Simulation summary

rhombohedral Pb5S2Se2Te (space group R3m), -1% strain applied along the [0001] axis; PBEsol; calculated energy gap 0.2 eV
cubic MgCdGa4O8 (space group F-43m), using the MgCdIn4O8 cell parameters; HISS; calculated energy gap 3.6 eV
Y4InGaN6 (space group P2/m), on the lattice of Sc4InGaN6; HSE06; calculated energy gap 1.8 eV
tetragonal TaW4 (space group I4/mmm); mBEEF; calculated energy gap 0.0 eV
tetragonal TaRuNiAl (space group P4mm); AM05; calculated energy gap 0.0 eV
tetragonal CrCu5 (space group P4/mmm); r2SCAN+rVV10 (remark: not the ground state; doubtful); calculated energy gap 0.0 eV
tetragonal Ga2AlN3 (space group I-4m2), +0.8% strain applied along the [110] axis; LC-ωPBE; calculated energy gap 9.3 eV [expt.: Ga2AlN3 (alloy, P63mc): band gap = 4.09 eV (film, photoluminescence peak)]
HfMoS3Te (space group P3m1), at 1 GPa; HSE12s; calculated energy gap 0.0 eV